First-principles data

Within PBE+U, As4 Eu2 Ge1 Na4 [#9] is found to have an energy of formation of -0.66 eV/atom.

Mo1 Ta1 W2 [#10] was studied in DFT (PBEsol), where its density equals 16.73 g/cm³, its mean distance to the nearest neighbour equals 2.737 Å, its lattice constant a equals 2.758 Å, its lattice constant b equals 4.491 Å, its lattice constant c equals 5.249 Å and its β of the conventional cell equals 100.3 °.

portlandite CaH2O2 (-1.5% (0001) biaxial strain) was studied in PBE+D3(BJ), where its lattice constant a equals 3.534 Å, its lattice constant c equals 4.792 Å, its density equals 2.373 g/cm³, its mean distance to the nearest neighbour equals 1.249 Å, its shortest distance from O to its first shell of neighbours equals 0.973 Å and its longest distance from O to its first shell of neighbours equals 0.973 Å. Experimentally, unstrained CaH2O2 (Cd(OH)2 type, P-3m1) has a = 3.586, c = 4.88 Å (133 K, neutron diffraction). Experimentally, unstrained CaH2O2 (portlandite, P-3m1) has a density of 2.23 g/cm³.

Within PET-MAD-S 1.6 (machine-learned potential), Au1 Cs1 [#221] is found to have a volume of 38.5 Å³/atom. Measurements on it find a volume of 38.60 Å³/atom (293 K, diffraction).

Within DFT (PBE), Hf2 N7 Zr5 [#166] (-2.25% (0001) biaxial strain) is found to have a strain normal to the (0001) plane of 1.951 %.

Within DFT-LDA, GeZrO4 [Pmmn] is found to have a calculated band gap of 1.31 eV.

Within optB86b-vdW, tetragonal SnO (initial symmetry P4/nmm) (remark: doubtful) is found to have a volume of 17.5 Å³/atom. When it is measured, the volume is 17.48 Å³/atom (diffraction).

Mo1 Nb1 [#65] (+3% (100) biaxial strain) was studied in DFT-LDA, where its volume equals 16.5 Å³/atom.

Within GFN1-xTB (tight binding), an isolated sheet of S1 Se3 W2 (uniaxial ΔL/L0 = -0.8% along the in-plane direction orthogonal to a shortest lattice vector) is found to have a hole mass (harmonic mean over directions) of 0.791 m_e, an energy relative to the unstrained cell of 0.686 meV/atom and a uniaxial stress, positive in tension of -0.897 N/m.

Within DFT (PBE), Mn4 Sm3 Sn4 [#71] is found to have a volume of 22.7 Å³/atom.

Within DFT (PBE), Mg1 O4 V2 [#74] is found to have a volume of 10.7 Å³/atom. Measurements on Mg1 O4 V2 (Fd-3m) find a volume of 10.66 Å³/atom (diffraction).

Fe1 Mn1 Ni3 Pt3 [#99] was studied in MACE-MPA-0 (machine-learned potential) (remark: without LO-TO splitting), where its top optical phonon equals 243 cm-1.

Within RPBE, Fe1 Ni1 Ru1 Si6 [#44] is found to have a density of states within about 0.2 eV of the Fermi level of 0.419 states/eV per atom.

Within PET-OMat-S (machine-learned potential), Ga1 S1 Se1 Tl1 [#123] is found to have an elastic constant C44 of 16.88 GPa, a Poisson's ratio (Hill average) of 0.381, a longitudinal speed of sound in a polycrystal of 3.170 km/s, a transverse speed of sound in a polycrystal of 1.389 km/s and an elastic Debye temperature of 162.8 K.

Within DFT (PBE), F2 Nb1 Te1 [#123] (remark: doubtful: it includes the strain energy of another functional's geometry) is found to have an energy of formation of -1.78 eV/atom.

Within DFT (r2SCAN), Ga3AsSb2 [P3m1] (+2% biaxial strain in the (0001) plane) (remark: doubtful: the gap is so narrow that the bands may be crossed or inverted) is found to have a calculated band gap of 0.04 eV.

Within DFT (r2SCAN), Bi1 K1 O6 Ti2 [#123] (at p = 5 GPa) (remark: doubtful) is found to have a hole mass (harmonic mean over directions) of 1.512 m_e.

O5 W1 Zr1 [#6] (+2% (001) biaxial strain) was studied in DFT (r2SCAN), where its volume equals 14.1 Å³/atom.

La2BiAl3O9 [Cmmm] was studied in DFT (PBE), where its volume equals 11.0 Å³/atom.

wurtzite InP was studied in DFT (PBEsol), where its hole mass (harmonic mean over directions) equals 0.145 m_e. Measurements on InP (P63mc) find a hole mass of 0.81 m_e (nanostructure, along c, magneto-photoluminescence up to 29 T).

A sheet of BiGaTe3 was studied in DFT-LDA (remark: doubtful), where its ionization energy equals 4.43 eV.

Within EAM (force field), CsCl-type CuZr is found to have a shear modulus (Hill average) of 40.52 GPa, a Young's modulus (Hill average) of 108.2 GPa, an elastic constant C11 of 134.2 GPa, an elastic constant C12 of 97.29 GPa, an elastic constant C44 of 68.10 GPa and a Poisson's ratio (Hill average) of 0.335. In experiments on CuZr (amorphous), the shear modulus is 31.3 GPa, the Young's modulus is 83.5 GPa and the Poisson's ratio is 0.36 (293 K).

Fe2 Ni1 O6 Rb4 [#12] was studied in PBE+U, where its net moment equals 0.46 μB/atom.

Within DFT (PBE), Y2AlN3 [P-3m1] (at 8 GPa) is found to have a lattice constant a of 3.266 Å, a lattice constant c of 7.869 Å, a density of 5.638 g/cm³, a mean distance to the nearest neighbour of 2.269 Å and a mean distance from the Y site to its 6 nearest neighbours of 2.361 Å.